| Crystal | Space group | experiment | Method | Result |
|---|---|---|---|---|
| NaBSe3 | Cc | - | r²SCAN+rVV10 | volume per atom 24 A^3/atom |
| Sc2AuSi2 | I4/mmm | - | DFT (r2SCAN) | net magnetization 0.0 Bohr magnetons per atom |
| Pd4Ag2P | P4/mmm | - | DFT (PBEsol) | phonon contribution to the resistivity at T = 300 K along the best-conducting axis 9.32 μΩ-cm; ratio of the largest to the smallest principal resistivity 1.09; phonon-limited electrical resistivity at 77 K from the Ziman formula 1.67 μΩ-cm; temperature coefficient of the phonon-limited resistivity at 300 K 0.36 % per K; Drude relaxation time at 300 K 18.7 fs; ħω_p (PBEsol) 5.16 eV |
| HgBeAl2Te5 | P1 | - | DFT (r2SCAN) | ρ_calc 5.46 g cm⁻³; ΔE vs. competing phases 28 meV atom⁻¹; cohesion energy 2.98 eV atom⁻¹ |
| PtCuSi | F-43m | - | DFT (r2SCAN) | calculated band gap 0.0 eV |
| Rh2TiGa | Fm-3m | - | r²SCANh | formation energy per atom -1.0 eV atom⁻¹ |
| TlSb | Fm-3m | - | DFT (r2SCAN) | ρ_calc 9.03 g cm⁻³; ΔE vs. competing phases 206 meV atom⁻¹; cohesion energy 2.14 eV atom⁻¹; DOS(EF) 0.62 per eV per atom |
| RbBe2F5 | P321 | RbBe2F5 (P1): volume = 14.31 Å³/atom (diffraction) | DFT (r2SCAN) | volume per atom 14 A^3/atom |